DFT results

Within r²SCAN+rVV10, a two-dimensional (2D) nanosheet of MoPI in P63mc (2 monolayers) is found to have a mean nearest-neighbour (NN) spacing of 2.560 angstrom, a height difference Δz between the highest and lowest atoms of 9.827 angstrom and an average layer-to-layer distance of 6.376 angstrom. The (110) surface plane of chalcopyrite copper aluminum sulfide (7.5 Å thick layer) was studied in DFT (PBEsol) (remark: doubtful: it includes the strain energy of another functional's geometry), where its γ_surf equals 0.61 J/m2. A neutral O vacancy (site 1 of 2) in anhydrite (CaSO4) in Cmcm (48-atom cell) was studied in DFT (r2SCAN), where its average displacement of first-nearest-neighbor atoms away from the defect site equals -0.160 angstrom and its max. displacement of host atoms equals 0.168 angstrom. Silicon-site germanium (GeSi) (next to 1 Co, 6 Ni and 6 Si) in CoNi3Si4 in R3 (substitution level 1/16) was studied in optB88-vdW, where its N(E) within ~0.4 eV of E_F equals 0.367 states/eV per atom. Within DFT (PBE), Ca6AuMg in C2/m is found to have a cell volume per atom of 34.8 Å³ per atom. Oxygen-site hydrogen (HO) in rock-salt cadmium(II) oxide (substitution level 1/16) was studied in DFT-LDA, where its computed maximum gap around the Fermi energy equals 0.532 eV and its computed HOMO-LUMO gap equals 0.000 eV. Measurements on undoped CdO (Fm-3m) find a band gap of 0.8 eV. The (11-20) surface plane of manganese(II) telluride in P63/mmc (4.1 Å thick layer) was studied in DFT (PBEsol) (remark: not the ground state), where its γ_surf equals 0.39 J/m2. Within HSE06@PBE, the (100) surface of β-GaAlO3 in C2/m (17.9 Å film) is found to have a computed band gap of 4.81 eV. As measured, GaAlO3 (alloy, R-3c) has a band gap of 6.45 eV (film, XPS energy-loss onset). Manganese-site silver (AgMn) in manganese dibromide in C2/m (substitution level 1/12) was studied in r²SCANh, where its computed maximum gap around the Fermi energy equals 3.468 eV, its computed HOMO-LUMO gap equals 0.322 eV, its net magnetic moment of the simulation cell (spin only) equals 6 Bohr magnetons and its maximum atom-resolved spin moment equals 4.546 Bohr magnetons. In the lab, MnBr2 (P-3m1) shows a band gap of 5.1 eV (film, 2 layers, 1.7 K, scanning tunnelling spectroscopy). The (001) surface plane of rock-salt magnesium selenide (8.2 Å thick layer) was studied in DFT-LDA, where its γ_surf equals 0.49 J/m2. ScAlO3 in R3c was studied in DFT (PBEsol) (remark: doubtful: it includes the strain energy of another functional's geometry), where its E_form equals -3.35 eV/atom. Neutral antisite arsenic on the phosphorus sublattice (AsP) (site 1 of 4) in In4GaP4As in Cm (30-atom cell, chemical potentials of the pure elements) was studied in PET-MAD-S 1.6 (machine-learned potential), where its defect formation energy equals 0.04 eV. Within DFT (PBE), Hf2Ag in I4/mmm (remark: doubtful: it includes the strain energy of another functional's geometry) is found to have an E_form of -0.12 eV/atom. Within DFT (PBE), the (100) surface of PdAu in P4/nmm (4.3 Å film) is found to have a mean nearest-neighbour (NN) spacing of 2.745 angstrom, a distance between the top and bottom atomic planes of the slab of 2.900 angstrom and a minimum distance between any two atoms of 2.620 angstrom. Within DFT (r2SCAN), iron-site manganese (MnFe) in CuAl2-type iron hemiboride (substitution level 1/16) is found to have a N(E) within ~0.4 eV of E_F of 0.480 states/eV per atom, a spin polarisation near the Fermi level of -40.35 %, a net magnetic moment of the simulation cell (spin only) of 37.38 Bohr magnetons and a maximum atom-resolved spin moment of 2.780 Bohr magnetons. Zirconium-site niobium (NbZr) in cubic calcium zirconium oxide (25% Nb doping) was studied in DFT (PBEsol) (remark: doubtful), where its net magnetic moment of the simulation cell (spin only) equals 0.001 Bohr magnetons and its maximum atom-resolved spin moment equals 0.000 Bohr magnetons.